First-principles data

| formula | space group | theory | remark | result | measured |
|---|---|---|---|---|---|
| Cs3TlAu6S5 | P31m | r²SCAN+rVV10 | - | nearest-neighbour bond length d(Au–S) 2.31 Å; nearest-neighbour bond length d(Tl–S) 3.01 Å; nearest-neighbour bond length d(Cs–S) 3.48 Å | - |
| HfZrO | P3m1 | DFT (r2SCAN) | - | reflectivity for light of wavelength 450 nm 47 %; reflectivity for light of wavelength 550 nm 51 %; reflectivity for light of wavelength 633 nm 52 %; reflectivity for light of wavelength 650 nm 52 % | - |
| La₂Rh₃PdAs₄ | #115 | DFT (r2SCAN) | - | atomic volume 18.9 A^3/atom | - |
| Ni₂Nb₉S₆ | #189 | DFT (r2SCAN) | - | ωp 1.41 eV; rms Fermi velocity ⟨v_F²⟩^(1/2) 1.82 ×10⁵ m/s; product of electrical resistivity ρ and carrier mean free path λ 51.0 ×10⁻¹⁶ Ω m²; lowest Drude plasma frequency 0.78 eV; ωp,max 2.18 eV; ρ0λ along the best axis 23.3 ×10⁻¹⁶ Ω m² | - |
| Sc₄PS₃ | #65 | DFT (r2SCAN) | - | imaginary part of the dielectric constant due to interband transitions at 0.5 eV 56; imaginary part of the dielectric constant due to interband transitions at 0.75 eV 15; imaginary part of the dielectric constant due to interband transitions at 1 eV 5.5; imaginary part of the dielectric constant due to interband transitions at 1.25 eV 3.2; imaginary part of the dielectric constant due to interband transitions at 1.5 eV 2.2; imaginary part of the dielectric constant due to interband transitions at 2 eV 1.8 | - |
| C₁₇H₁₂N₆O₃S₂ | #15 | r²SCAN+rVV10 | - | number of electrons in occupied 2p states per C atom 2.6; occupied C 2p band centre relative to the VBM -5.26 eV; number of electrons in occupied 1s states per H atom 0.7; occupied H 1s band centre relative to the VBM -5.90 eV; number of electrons in occupied 2p states per O atom 4.2; occupied O 2p band centre relative to the VBM -5.34 eV | - |
| Au₅ZnBi | #123 | DFT (r2SCAN) | - | worst-axis resistivity scaling figure of merit ρ0 × λ 17.3 ×10⁻¹⁶ Ω m² | - |
| HfMnCu₄ | #216 | DFT (r2SCAN) | - | Hf 5d contribution to N(EF) in states per eV per Hf atom 1.13; Mn 3d contribution to N(EF) in states per eV per Mn atom 0.58; Cu 3d contribution to N(EF) in states per eV per Cu atom 0.17 | - |
| Nb₂Pd₃Pt₄ | #12 | DFT (r2SCAN) | - | imaginary part of the dielectric constant due to interband transitions at 0.5 eV 71; imaginary part of the dielectric constant due to interband transitions at 0.75 eV 45; imaginary part of the dielectric constant due to interband transitions at 1 eV 36; imaginary part of the dielectric constant due to interband transitions at 1.25 eV 37; imaginary part of the dielectric constant due to interband transitions at 1.5 eV 34; imaginary part of the dielectric constant due to interband transitions at 2 eV 30 | - |
| MgTiPd₆ | #123 | DFT (r2SCAN) | - | ωp 4.44 eV; rms Fermi velocity ⟨v_F²⟩^(1/2) 3.83 ×10⁵ m/s; product of electrical resistivity ρ and carrier mean free path λ 11.2 ×10⁻¹⁶ Ω m²; lowest Drude plasma frequency 3.59 eV; ωp,max 4.82 eV; ρ0λ along the best axis 10.2 ×10⁻¹⁶ Ω m² | - |
| Ba₂CaInTe₅ | #36 | r²SCAN+rVV10 | - | average Bader volume per Ba atom 28.5 Å^3; average Bader volume per Ca atom 14.8 Å^3; average Bader volume per In atom 23.3 Å^3; average Bader volume per Te atom 46.3 Å^3 | - |
| Ag₆Au₂Ga | #12 | DFT (r2SCAN) | - | ε1 at 633 nm -15; imaginary part of the dielectric function at 633 nm 8.1 | - |
| TlNCl | Immm | r²SCAN+rVV10 | - | electron effective mass 2.00 m₀ | - |
| CaCoNpO6 | P-31c | r²SCAN+U shifted to the HSE06 gap | - | long-wavelength refractive index 2.21; ε∞ 4.89; index of refraction at 589 nm 2.31; long-wavelength birefringence 0.225; birefringence at 589 nm 0.254; direct absorption onset at α = 1 μm⁻¹ 2.78 eV | - |
| K₂Sc(CO₃)(PO₄) | #11 | DFT (r2SCAN) | - | average Bader volume per K atom 19.5 Å^3; average Bader volume per Sc atom 8.8 Å^3; average Bader volume per C atom 3.4 Å^3; average Bader volume per P atom 2.9 Å^3; average Bader volume per O atom 16.9 Å^3 | - |
| C₁₀H₈Cl₂Fe | #15 | r²SCAN+rVV10 shifted to the HSE06 gap | - | principal index of refraction at λ = 589 nm with vibration direction 19° from c 1.74; RI at 589 nm (along b) 1.85; refractive index at 589 nm in a direction 39° from the a axis 1.90 | - |
| CdSO₄·H₂O | #14 | hybrid DFT (HSE06) | - | calculated direct band gap 5.62 eV; calculated energy gap including spin-orbit interaction 5.62 eV | - |
| KBeScTe₃ | #63 | r²SCAN+rVV10 | - | nearest-neighbour bond length d(Be–Te) 2.46 Å; nearest-neighbour bond length d(Sc–Te) 2.91 Å; nearest-neighbour bond length d(K–Te) 3.51 Å | - |
| LaRh6Sb4 | P-6m2 | DFT (r2SCAN) | metallic, and in good metals electrons carry most of the heat | bulk modulus divided by modulus of rigidity 3.23; longitudinal acoustic velocity 4.76 km/s; S-wave velocity VS 2.23 km/s; Debye-averaged speed of sound 2.51 km/s; Debye temperature θD 282 K; theoretical minimum κL 0.73 W/(m·K) | - |
| Sc₂₀Si₁₂C | #10 | DFT (r2SCAN) | metallic, and in good metals electrons carry most of the heat | bulk modulus divided by modulus of rigidity 1.22; longitudinal acoustic velocity 7.70 km/s; S-wave velocity VS 4.82 km/s; Debye-averaged speed of sound 5.31 km/s; Debye temperature θD 591 K; theoretical minimum κL 1.3 W/(m·K) | - |
| Tb₂Ir₃Ge₅ | #72 | DFT (r2SCAN) | metallic, and in good metals electrons carry most of the heat | bulk modulus divided by modulus of rigidity 2.64; longitudinal acoustic velocity 4.47 km/s; S-wave velocity VS 2.24 km/s; Debye-averaged speed of sound 2.51 km/s; Debye temperature θD 286 K; theoretical minimum κL 0.73 W/(m·K) | - |
| C26H14Cl2N2O4 | P-1 | r²SCAN+rVV10 | - | atomic volume 10.5 A^3/atom | volume 11.18 Å³/atom (296 K, diffraction) |
| Mg₂NiO₄ | #74 | r²SCAN+U | - | shear modulus μ 70.2 GPa; modulus of elasticity 184 GPa; Poisson coefficient 0.31; mass per unit volume 4.05 g/cm³; hydrostatic bulk modulus 160 GPa; AU 1.2 | - |
| Y₂ScS₃ | #164 | DFT (r2SCAN) | - | number of electrons in occupied 4d states per Y atom 2.2; number of electrons in occupied 3d states per Sc atom 2.0; EF-referenced center of mass of the occupied Sc 3d partial DOS -3.40 eV; number of electrons in occupied 3p states per S atom 4.7; EF-referenced center of mass of the occupied S 3p partial DOS -5.61 eV | - |
| Zr₂Te₄O₁₁Br₂ | #2 | r²SCAN+rVV10 | - | electron effective mass along an axis tilted 5 degrees from [101] 1.2 m₀; electron effective mass along an axis tilted 3 degrees from [1−1−1] 2.0 m₀; electron effective mass along an axis tilted 12 degrees from [110] 5.0 m₀ | - |
| Sc₄Cd₃Al | #123 | DFT (r2SCAN) | - | CIELAB lightness 77; a* (CIELAB colour) 1; color parameter b* 5; C* value in CIELAB color space 5 | - |
| K₂NiO₂ | #139 | r²SCAN+U | - | dE_g/dP -38.0 meV/GPa; calculated bandgap volume deformation potential αV 1.25 eV; calculated dE_g^dir/d ln V 0.86 eV; fractional change in magnetic moment per fractional change in volume 0.05; hydrostatic bulk modulus 32.9 GPa | - |
| Lu2CrH6 | Fm-3m | DFT (r2SCAN) | - | VB1–VB2 splitting 0.00 eV | - |
| CaFeF₄ | #15 | r²SCAN+U | - | effective mass of holes at 2° to the c-axis 17 m₀ | - |
| V₆AuGa | #200 | DFT (r2SCAN) | - | V–V nearest-neighbor distance 2.40 Å; nearest-neighbour bond length d(V–Ga) 2.70 Å; nearest-neighbour bond length d(V–Au) 2.71 Å | - |
| YMnAl₁₁ | #12 | DFT (r2SCAN) | - | mean net atomic charge of Y from Bader analysis 1.57 e; mean net atomic charge of Mn from Bader analysis -1.39 e; mean net atomic charge of Al from Bader analysis -0.02 e | - |
| Eu₂ScSbO₆ | #225 | r²SCAN with spin–orbit coupling | - | spin magnetization 1.25 T | - |